Within r²SCAN, ramsdellite manganese(IV) oxide [Pnma, orthorhombic] is found to have a calculated minimum direct band gap of 1.42 eV. In the lab, MnO2 (P42/mnm) shows a band gap of 0.26 eV (powder).

CaLaPt8B2 [P6/mmm] was studied in r²SCAN, where its magnetization M equals 0.0 μB per atom.

Within r²SCAN, the (112) surface of Ca2Ga7Ge [P-4m2] is found to have a γ_surf of 0.6 J m⁻².

Within HSE, cubic barium difluoride is found to have a calculated VBM–CBM gap of 8.8 eV. Experimentally, it has a band gap of 10.6 eV (probably a direct gap, at 298 K, by two-photon absorption).

Se5Ti [Cmcm, orthorhombic] (temperature: 300, doping: 20) was studied in r²SCAN with spin-orbit coupling, where its electron conductivity effective mass m*c (n = 10²⁰ cm⁻³, T = 300 K) equals 0.14 mₑ, its peak thermoelectric power factor (PF) for electrons at 300 K with a constant relaxation time of 10 fs equals 30.1 μW/(cm K²), its maximum n-type power factor along the best axis at 300 K (τ = 10 fs) equals 71.2 μW/(cm K²), its p-type conductivity mass at 300 K and a doping level of 10²⁰ cm⁻³ equals 0.14 mₑ, its maximum p-type power factor at 300 K (τ = 10 fs) equals 11.4 μW/(cm K²) and its p-type PF_max (best axis, 300 K, τ = 10 fs) equals 17.8 μW/(cm K²).

InO4Pd2 [I41/a, tetragonal] was studied in r²SCAN+rVV10, where its formation energy from the elements equals -1.1 eV/atom.

Within r²SCAN, SnP2Se6 [R3] is found to have an Eg^dir (r2SCAN starting bands) of 1.20 eV.

Mg2CdTe3 [Cc] was studied in G0W0 from r²SCAN, where its calculated smallest vertical QP gap minus fundamental QP gap (G₀W₀ without e–h interaction) equals 0.00 eV.

Mo2O6V [P42/mnm, tetragonal] was studied in r²SCAN+U (remark: not an altermagnet), where its spin polarisation of the current along its most favourable direction equals 0.00 %, its largest altermagnetic band splitting equals 0.00 eV and its average altermagnetic (AM) splitting of opposite-spin bands equals 0.000 eV.

Within r²SCAN+rVV10, indium antimony telluride [Immm, orthorhombic] is found to have a magnetization M of 0.0 μB per atom.

Within r²SCAN, Ba2O7Sb2 [Imma, orthorhombic] is found to have a mass density of 6.42 g cm⁻³, an energy above the lowest-energy combination of other phases of 19 meV/atom and a cohesive energy of 4.88 eV/atom.

Within r²SCAN, A-site-ordered perovskite Cu3Fe4O12Sr is found to have a maximum magnetic moment on an individual atom of 3.16 μB, a spontaneous magnetization of 0.79 T, an absolute value of the spin polarization at EF of 77 % and a magnetic energy difference ΔE = E_other − EFM (lowest-energy other order) of 29 meV per magnetic atom.

BeP4Si2Zn [I-4, tetragonal] was studied in r²SCAN, where its formation energy from the elements equals -0.4 eV/atom.

Within the RPA on the spins' coupling (on r²SCAN+U's orbitals), AsBiMn2O6 [Pnma, orthorhombic] is found to have a RPA ferromagnetic stabilization energy of -11 meV per magnetic atom.

AuCa2Si2 [C2/m, monoclinic] was studied in r²SCAN, where its magnetization M equals 0.0 μB per atom.

Within r²SCAN, ordered ZnSiAs1.5P0.5 [C2, monoclinic] is found to have a formation energy from the elements of -0.3 eV/atom.

Within HSE, orthorhombic silicon diphosphide [Pbam, orthorhombic] is found to have a calculated minimum direct band gap of 1.87 eV. In experiments on it, the optical gap is 1.89 eV (300 K, optical absorption).

Within r²SCAN+rVV10, Ga2Mg2Te5 [P-3m1, trigonal] is found to have an atomic volume of 30 A^3/atom.

Within r²SCAN, at 300 K with vibrations, Te4Ti5 [I4/m, tetragonal] is found to have a vibrationally corrected r²SCAN volume at 300 K of 22.04 A^3/atom. Experiment gives it a volume of 21.65 Å³/atom (diffraction).

Within r²SCAN, FeB-type titanium monosilicide [Pnma, orthorhombic] is found to have an atomic volume of 15 A^3/atom.

calcite-type vanadium(III) borate [R-3c, rhombohedral] (u: 8.1, double counting: following, bands: r2scan, kelvin: 600) was studied in r²SCAN+DMFT at 600 K with U = 8.1 eV, paramagnetic, where its gap in the paramagnetic DMFT spectral function equals 2.56 eV, its largest long-lived local moment along one axis in paramagnetic DMFT equals 1.98 μB and its largest unscreened (instantaneous) local moment along one axis within DMFT equals 2.14 μB.

Within r²SCAN+U, Fe6O15Ti4 [P-1, triclinic] (remark: the magnetic order is undecided) is found to have a maximum magnetic moment on an individual atom of 3.92 μB, a spontaneous magnetization of 0.71 T and a magnetic energy difference ΔE = E_other − EFM (lowest-energy other order) of -50 meV per magnetic atom.

Within a test of r²SCAN+U's magnetic order (no splitting calculated), CaO6V4 [P21/m, monoclinic] (remark: not an altermagnet) is found to have an average altermagnetic spin splitting (HSE06) of 0.000 eV.

Within PET-OMat corrected by r²SCAN, O4SnV [Cmmm, orthorhombic] is found to have a thermal expansion anisotropy (α_max − α_min along the cell axes) from 300 K to 1200 K in MD with a DFT-corrected potential of 6.9 10⁻⁶/K and a magnitude of the average coefficient of linear thermal expansion between 300 and 1200 K of 8.7 10⁻⁶/K.